As measured, MgSnO3 (phase not stated) has an optical gap of 3.38 eV (film, direct allowed, spray-deposited from 1:1 Mg:Sn solution, annealed at 500 C, Tauc plot). Calculations on magnesium metastannate (MgSnO3) [Cmcm, No. 63] with RS-DDH yield a calculated Eg of 4.6 eV.
With PBEsol, we obtain for CsCa2InCl6 [R3] (remark: without LO-TO splitting) a highest phonon wavenumber at q = 0 (without LO–TO splitting) of 260 cm-1.
With r2SCAN, we obtain for Zn2Au2YSr [P-3m1, No. 164] a ρ(300 K) of 23 uOhm cm.
Calculations on CaAg2Ga3 [P6/mmm] with PBEsol (remark: doubtful) yield a lowest optical-branch frequency at the BZ center (negative for an imaginary mode) of 23.72 cm-1.
Calculations on AlAg2AsS4 [P1, No. 1] ((001) in-plane biaxial strain of +0.8%) with HSE06 yield a calculated Eg of 1.9 eV.
With HSE06, we obtain for AlInHf4 [P-6m2, No. 187] a c33 of 222.4 GPa, a c44 of 63.70 GPa, a ν_VRH of 0.282, a polycrystalline longitudinal elastic wave velocity vl of 4.123 km/s, a speed of sound (shear waves, polycrystal) of 2.273 km/s and a θD from the mean sound velocity of 273.8 K.
With rev-vdW-DF2, we obtain for PdV [Pmma, No. 51] a DOS near EF (about ±0.2 eV) of 1.254 states/eV per atom and a Fermi-surface average of vF of 2.734 10⁵ m/s.
Calculations on InNaK2I4 [P2/m, No. 10] with r2SCAN+SOC yield a calculated Eg of 3.0 eV.
Calculations on Li4Au [I4/mmm, No. 139] with PET-MAD-S 1.6 (machine-learned potential) yield a c11 of 31.67 GPa, a c12 of 33.15 GPa, a c13 of 21.14 GPa, a c33 of 24.04 GPa and a c44 of 16.75 GPa.
With MACE-MPA-0 (machine-learned potential), we obtain for AlGa2Sr2 [Immm, No. 71] (remark: doubtful: it relaxed to a cell whose proportions differ from the given one's by over 8%; without LO-TO splitting) a highest phonon wavenumber at q = 0 (without LO–TO splitting) of 260 cm-1.
Experimentally, unstrained Ag (P63/mmc) has a volume of 18.04 Å³/atom (diffraction). With LDA, we obtain for 4H-silver [P6_3/mmc, No. 194] ((0001) in-plane biaxial strain of +1%) a volume per atom of 16 Å³/atom.
With rVV10, we obtain for MoZrSe2Te2 [P3m1, No. 156] a c33 of 47.90 GPa, a c44 of 17.03 GPa and a ν_VRH of 0.245.